{"formula": "alpha-MgCl2", "sg": "R-3m", "case": "+1% biaxial strain in the (0001) plane", "xc": "HSE06@PBE", "calculated direct gap Eg,dir [eV]": 6.813, "experiment": "unstrained MgCl2 (R-3m): band gap 7.5 eV (estimated from Cl K X-ray emission and absorption spectra)"}
{"formula": "monoclinic K2SnGeCl6", "sg": "#6", "xc": "DFT-LDA", "calculated direct gap Eg,dir [eV]": 3.083}